DFT results

compound; space group; system; functional; remark; result; observed
Nb4Co3Ni3Cu2; Pm; -; r2SCAN; -; mean Cu-site bond distance (CN = 6) 2.379 angstrom; -
AgAl2Se4; P-42m; -; MACE-MPA-0 (machine-learned potential); -; bulk modulus K 22 GPa; -
Ag8CuSb3; P3m1; -; r2SCAN; doubtful; N(E) within ~0.4 eV of E_F 0.344 states/eV per atom; -
C4H5NO4Se; P-1; under uniaxial strain of +2.4% in the [010] direction; r2SCAN+D3(BJ); -; atomic volume 10.4 Å3/atom; -
CuIn3As2Se2; P-4m2; -; PBEsol; -; calculated bandgap energy 0.00 eV; -
ordered Sn0.25Si0.75; P-4m2; -; MACE-MPA-0 (machine-learned potential); -; "C44 37.13 GPa; Poisson's ratio (Voigt–Reuss–Hill average) 0.312; theoretical Vickers hardness (H_v, empirical model) 4.807 GPa; longitudinal acoustic velocity (polycrystalline average) 5.760 km s⁻¹; polycrystalline transverse sound velocity 3.010 km s⁻¹; Debye temperature from elastic wave velocities 347.7 K"; -
VPt2S2Se4; P-3m1; ferromagnetic; r2SCAN; -; net magnetization 0.15 μB/atom; -
SrCaTi4O10; P1; biaxial ε_∥ = -1%, (100) plane; WC; -; electron effective mass m* 1.20 m₀; -
1T-TaTe2; P-3m1; -; TPSS; -; "N(E) within ~0.2 eV of E_F 0.612 states/eV per atom; average band velocity magnitude at E_F 4.985 10⁵ m/s"; -
VPO5; P4/nmm; input structure in space group P4/n; r2SCAN; -; Debye temperature from elastic wave velocities 537.5 K; -
C18H4I4N4S4; P-1; -; LDA; doubtful; electron effective mass m* 1.44 m₀; -
ordered Mo0.25W0.75Rh2; Cm; Imm2 ordering; r2SCAN; -; "N(E) within ~0.4 eV of E_F 0.709 states/eV per atom; relative energy E_rel (reference: Cm ordering) 0.138 meV atom⁻¹"; -
C5H3I2N; Fmm2; +0.75% uniaxial strain along [100]; r2SCAN+D3(BJ); -; calculated minimum direct band gap 3.651 eV; -
wolframite InTaO4; P2/c; -; vdW-DF3-opt2; -; m_h* (harmonic average over directions) 2.050 m₀; -
K2PbZn2S4; C2/m; -; PBEsol; -; atomic volume 24.3 Å3/atom; -
Ba3In2Bi4; C2/m; -; r2SCAN; -; "shortest In–neighbor distance in the first coordination shell 2.972 angstrom; maximum distance from In to its first-shell neighbors 3.096 angstrom"; -
Mo3Al; Fm-3m; -; PET-OMat-S (machine-learned potential); without LO-TO splitting; highest phonon wavenumber at q = 0 (without LO–TO splitting) 320 cm⁻¹; -
PuNTe; P4/nmm; biaxial ε_∥ = +3%, (001) plane; PBEsol; -; "N(E) within ~0.2 eV of E_F 1.665 states/eV per atom; spin polarisation in the vicinity of the Fermi level 69.20 %; highest spin moment of any atom 3.979 μB; strain energy E_s 19.07 meV atom⁻¹; average of the two in-plane principal stresses (tension taken as positive) 5.514 GPa"; -
SrPt2AlGe; P4/nmm; -; r2SCAN; -; N(E) within ~0.2 eV of E_F 0.562 states/eV per atom; -
Cs2NaLi2Br5; P1; under uniaxial strain of +3% in the [100] direction; r2SCAN; -; m_h* (harmonic average over directions) 1.896 m₀; -
BaPdRuGe2; I-4m2; -; r2SCAN; -; calculated bandgap energy 0.00 eV; -
Co6NiTi2Si2; P3m1; -; r2SCAN; -; "density 7.393 g cm⁻³; average nearest-neighbor distance 2.333 angstrom; unit-cell parameter a 3.884 angstrom; lattice parameter c 9.700 angstrom; mean distance between the Ti site and its first-shell neighbors 2.530 angstrom"; -
PbCdSn2Se4; I4/mmm; same cell size and shape as PbCdSn2S4; r2SCAN; -; "average nearest-neighbor distance 2.803 angstrom; mean Se-site bond distance (CN = 6) 2.887 angstrom"; -
CdPb4Se5; I4/mmm; -; HSE06; -; atomic volume 28.4 Å3/atom; -
La2NiAlO6; R-3; antiferromagnetic order between adjacent (10-10) planes; HISS; -; highest spin moment of any atom 0.916 μB; -
InAl5As5Sb; Cm; under uniaxial strain of +0.8% in the [010] direction; HSE06; -; "maximum distance from Al to its first-shell neighbors 2.649 angstrom; mean lateral strain ε_lat -0.197 %"; -
C10H6Tl2F4N4; C2/m; -; r2SCAN+D3(BJ); -; atomic volume 12.2 Å3/atom; -
GdScSi; I4/mmm; biaxial ε_∥ = +4.5%, (001) plane; PBEsol; -; net magnetization 2.62 μB/atom; -
Ga2TeSe2; P1; -; MGGAC; -; calculated bandgap energy 2.19 eV; -
HfTaC2; R-3m; -; SCAN; -; calculated bandgap energy 0.00 eV; -
BiInO3; Pna21; +0.8% uniaxial strain along [010]; r2SCAN; -; "unit-cell parameter a 5.961 angstrom; length of lattice vector b 5.683 angstrom; lattice parameter c 8.397 angstrom; density 8.683 g cm⁻³; average nearest-neighbor distance 2.164 angstrom; shortest O–neighbor distance in the first coordination shell 2.141 angstrom"; BiInO3 (Pna21): a = 5.955, b = 5.602, c = 8.386 Å (diffraction, on the paper's own axes)
Sc2FeCo3; R-3m; -; AM05; -; net magnetization 0.48 μB/atom; -